First-principles data

MnNiP [P4/nmm] by r²SCAN -> largest atom-resolved magnetic moment 3.39 μB, magnetization 0.00 T, absolute value of the spin polarization at E_F 0.0 %, lowest energy among non-FM spin configurations, referenced to FM -180 meV per magnetic atom
Mn2CoZnO4 [P-42m] by r2SCAN+U -> largest atom-resolved magnetic moment 3.97 μB, magnetization 0.00 T, lowest energy among non-FM spin configurations, referenced to FM -125 meV per magnetic atom
FeO(OH) [Cm] by r2SCAN+U -> largest atom-resolved magnetic moment 3.97 μB, magnetization 0.24 T, lowest energy among non-FM spin configurations, referenced to FM -119 meV per magnetic atom [measured: FeO(OH) (Pnma): ordered moment 3.64 μB (for Fe, at 65 K, by neutron diffraction, on a powder); FeO(OH) (goethite, Pnma): saturation magnetisation 0.0025 T (weak parasitic ferromagnetism, approximate)]
AgYEu2Se4 [Cmmm] by r²SCAN (remark: the magnetic order is undecided) -> largest atom-resolved magnetic moment 6.80 μB, magnetization 0.76 T, absolute value of the spin polarization at E_F 98 %, lowest energy among non-FM spin configurations, referenced to FM 0.0 meV per magnetic atom
Rh3Lu5 [P63/mcm] by r²SCAN (remark: the magnetic order is undecided) -> largest atom-resolved magnetic moment 0.03 μB, magnetization 0.04 T, absolute value of the spin polarization at E_F 10 %, lowest energy among non-FM spin configurations, referenced to FM 1 meV per magnetic atom
Fe2YBaO5 [P4/mmm] by GGA-PBE -> largest atom-resolved magnetic moment 3.21 μB, magnetization 0.00 T, absolute value of the spin polarization at E_F 0.0 %, lowest energy among non-FM spin configurations, referenced to FM -95 meV per magnetic atom
Li8GdAg [P4mm] by r²SCAN -> largest atom-resolved magnetic moment 7.38 μB, magnetization 0.00 T, absolute value of the spin polarization at E_F 0.0 %, lowest energy among non-FM spin configurations, referenced to FM -19 meV per magnetic atom
VNp2CrO6 [P21/c] by r²SCAN -> largest atom-resolved magnetic moment 3.27 μB, magnetization 0.70 T, lowest energy among non-FM spin configurations, referenced to FM -61 meV per magnetic atom
GaAuMnLi [F-43m] by r²SCAN -> largest atom-resolved magnetic moment 4.09 μB, magnetization 0.79 T, absolute value of the spin polarization at E_F 13 %, lowest energy among non-FM spin configurations, referenced to FM 138 meV per magnetic atom
CoLiN [Pnma] by r2SCAN+rVV10 -> largest atom-resolved magnetic moment 1.32 μB, magnetization 0.00 T, lowest energy among non-FM spin configurations, referenced to FM -46 meV per magnetic atom
NpUFr2O6 [Fm-3m] by r2SCAN+U -> largest atom-resolved magnetic moment 1.93 μB, magnetization 0.07 T, lowest energy among non-FM spin configurations, referenced to FM -14 meV per magnetic atom
Cr3Al5O12 [P1] by r2SCAN+U -> largest atom-resolved magnetic moment 2.45 μB, magnetization 0.58 T, lowest energy among non-FM spin configurations, referenced to FM 2 meV per magnetic atom